{"compound": "SrHfSn2O6", "space_group": "F-43m, no. 216", "method": "HSE06 hybrid DFT", "calculated minimum direct energy gap [eV]": 3.932}
{"compound": "BaSCl", "space_group": "C2/m", "method": "DD-RSH-CAM", "calculated minimum direct energy gap [eV]": 4.399}
{"compound": "C5H5ClIAs", "space_group": "P21/m, no. 11", "method": "r²SCAN+D3(BJ)", "calculated minimum direct energy gap [eV]": 2.712}
{"compound": "HgZn4S2Te3", "space_group": "Cm, no. 8", "system": "(001) plane strained biaxially by -2.25%", "method": "HSE06 hybrid DFT", "calculated minimum direct energy gap [eV]": 1.464, "strain energy per atom [meV atom⁻¹]": 7.577, "mean in-plane stress (negative in compression) [GPa]": -1.986}
{"compound": "Mg4Hg3S6Se", "space_group": "R3m, no. 160", "method": "HSE06 hybrid DFT", "calculated minimum direct energy gap [eV]": 1.525}
{"compound": "SrCaZnP2", "space_group": "Cmc21, no. 36", "method": "r2SCAN meta-GGA", "calculated minimum direct energy gap [eV]": 1.461}
{"compound": "CuSiBiS", "space_group": "R3m", "method": "DFT (PBEsol)", "remark": "doubtful: the gap is so narrow that the bands may be crossed or inverted", "calculated minimum direct energy gap [eV]": 0.520}
{"compound": "CBr2OS", "space_group": "P21/c, no. 14", "method": "DD-r²SCANH+SOC", "calculated minimum direct energy gap [eV]": 4.568}
{"compound": "wolframite-type zinc tungsten oxide", "method": "HSE06 hybrid DFT", "calculated minimum direct energy gap [eV]": 4.490}
{"compound": "Na2ZrSeO6", "space_group": "R-3, no. 148", "system": "(0001) plane strained biaxially by -2%", "method": "r2SCAN meta-GGA", "calculated minimum direct energy gap [eV]": 2.660}
{"compound": "C10H22MgN4O16P4", "space_group": "P-1, no. 2", "system": "at 4 GPa", "method": "HSE06+D3(BJ)", "calculated minimum direct energy gap [eV]": 5.606}
{"compound": "Y2TaNbO8", "space_group": "Pnc2", "system": "at 12 GPa", "method": "vdW-DF-C09", "calculated minimum direct energy gap [eV]": 3.121}
{"compound": "CdI2-type SiS2", "space_group": "P-3m1", "method": "DFT-LDA", "calculated minimum direct energy gap [eV]": 1.851}
{"compound": "Sr2MgCl6", "space_group": "C2/m, no. 12", "method": "HSE06+D3(BJ)", "calculated minimum direct energy gap [eV]": 5.688}
{"compound": "Cu4CdHgBr8", "space_group": "Amm2, no. 38", "method": "ωB97X", "calculated minimum direct energy gap [eV]": 6.293, "median of the energy distribution of optical transitions [eV]": 13.64}
{"compound": "BaSrBi4O12", "space_group": "C2/m, no. 12", "system": "(001) plane strained biaxially by -1.6%", "method": "DSH", "calculated minimum direct energy gap [eV]": 3.839}
{"compound": "ferroelectric orthorhombic hafnium dioxide", "method": "vdW-DF-cx", "calculated minimum direct energy gap [eV]": 4.512, "expt.": "HfO2 (monoclinic, P21/c): smallest direct gap 5.61 eV (powder, 300 K, diffuse reflectance)"}
{"compound": "SrCa3O12", "space_group": "C2, no. 5", "method": "r2SCAN meta-GGA", "calculated minimum direct energy gap [eV]": 2.923}
{"compound": "Si2H7NS", "space_group": "Cc, no. 9", "system": "(001) plane strained biaxially by +1.5%", "method": "DD-r²SCANH", "calculated minimum direct energy gap [eV]": 5.302}
{"compound": "Pb4Cd2O4BrCl3", "space_group": "P1, no. 1", "system": "(010) plane strained biaxially by -0.75%", "method": "HSE06 hybrid DFT", "calculated minimum direct energy gap [eV]": 3.485, "harmonic mean of the directional hole effective masses [m_0]": 1.189}
{"compound": "Cu2CdHfSe4", "space_group": "I-42m, no. 121", "method": "r2SCAN meta-GGA", "calculated minimum direct energy gap [eV]": 1.274}
{"compound": "PbGe2Br6", "space_group": "C2/m, no. 12", "method": "HSE06 hybrid DFT", "calculated minimum direct energy gap [eV]": 3.054, "median of the energy distribution of optical transitions [eV]": 5.950}
{"compound": "K2NiH4", "space_group": "I4/mmm, no. 139", "system": "+2.25% shear deformation between [001] and [100]", "method": "r²SCAN+rVV10", "calculated minimum direct energy gap [eV]": 1.685}
{"compound": "Cd2HgZn2Te5", "space_group": "I-4m2, no. 119", "method": "r²SCAN0", "calculated minimum direct energy gap [eV]": 2.329}
{"compound": "Pb3Zn3Se4Te2", "space_group": "P3m1, no. 156", "method": "AM05", "calculated minimum direct energy gap [eV]": 0.750}
{"compound": "Ge3ZrO8", "space_group": "P-42m", "system": "on the lattice of Hf3ZrO8", "method": "M06-SX", "calculated minimum direct energy gap [eV]": 1.835}
{"compound": "Na2Li2TiS2O2", "space_group": "C2/m, no. 12", "method": "TASK", "calculated minimum direct energy gap [eV]": 0.796}
{"compound": "SiO2", "space_group": "P6222", "system": "-0.8% uniaxial strain along [0001]", "method": "DFT (PBEsol)", "calculated minimum direct energy gap [eV]": 5.837, "expt.": "unstrained SiO2 (P42/mnm): optical gap 8.75 eV (single crystal, 290 K, optical absorption threshold)"}
{"compound": "C3H5N5", "space_group": "P21/c, no. 14", "system": "at 4 GPa", "method": "DD-RSH-CAM", "calculated minimum direct energy gap [eV]": 6.551}
{"compound": "Na2PdI6", "space_group": "R-3, no. 148", "method": "MN12-SX", "calculated minimum direct energy gap [eV]": 1.412}
{"compound": "K4AuCuAsP", "space_group": "Cm, no. 8", "system": "at 1 GPa", "method": "DFT (PBEsol)", "calculated minimum direct energy gap [eV]": 1.038}
{"compound": "HZnOF", "space_group": "Pmn21", "method": "SCAN0", "calculated minimum direct energy gap [eV]": 5.884}